We ran r2SCAN meta-GGA on AuFe2Sc8 in C2/m, no. 12 (remark: elastically unstable) and found that its elastic modulus c44 is 19.5 GPa, its elastic modulus c55 is 32.8 GPa, its elastic modulus c66 is -33.0 GPa, its elastic modulus c15 is -7.0 GPa, its elastic modulus c25 is 13.0 GPa and its elastic modulus c35 is 3.7 GPa.
We ran r2SCAN meta-GGA on orthorhombic BaSi2 in Pnma and found that its bulk modulus is 34 GPa. As measured, it has a bulk modulus of 27.9 GPa.
When BiIn2Zn in P4/mmm, no. 123 is calculated with r2SCAN+rVV10, the Zn 3d contribution to N(E_F) in states per eV per Zn atom is 0.005, the In 5s contribution to N(E_F) in states per eV per In atom is 0.11, the In 5p contribution to N(E_F) in states per eV per In atom is 0.28, the Bi 6s contribution to N(E_F) in states per eV per Bi atom is 0.041 and the Bi 6p contribution to N(E_F) in states per eV per Bi atom is 0.41.
We ran r2SCAN meta-GGA on CaMgSrZn in F-43m, no. 216 and found that its formation energy from the elements is -0.1 eV atom⁻¹.
When SrHfGeO5 in C2/c is calculated with r2SCAN meta-GGA, the c-axis hole effective mass is 0.37 m0, the b-axis hole effective mass is 26 m0 and the hole effective mass along a* is 50 m0.
When Ba6Sr3Zn in P21/m is calculated with r2SCAN meta-GGA, the minimum Sr–Zn interatomic distance is 3.42 Å, the minimum Ba–Zn interatomic distance is 3.51 Å, the minimum Ba–Sr interatomic distance is 4.01 Å and the NN Ba–Ba separation is 4.15 Å.
We ran r2SCAN+rVV10 on C30H18CuN2O8Re2S10 in P-1, no. 2 and found that its electric field gradient V_zz at N is -3.93 ×10²¹ V/m², its asymmetry parameter η of the N EFG tensor is 0.85, its magnitude of the N quadrupole coupling constant is 1.94 MHz, its highest-frequency N NQR line is 1.87 MHz, its electric field gradient V_zz at Cu is -12.2 ×10²¹ V/m² and its asymmetry parameter η of the Cu EFG tensor is 0.25.
When InSeSn in P-3m1, no. 164 is calculated with r2SCAN+rVV10, the CIELAB lightness is 68, the CIELAB a* is -2, the b* is -4 and the CIELAB chroma C* is 5.